DFT results

NbLaO$_{4}$ (P2/c) / hybrid DFT (HSE06) / calculated band gap 4.94 eV [expt.: NbLaO4 (monoclinic fergusonite, C2/c): band gap 4.35 eV (powder, UV-vis diffuse reflectance)]
Ag$_{2}$Ni$_{3}$Te$_{2}$O$_{9}$ (P1) / r2SCAN+U / calculated band gap 2.63 eV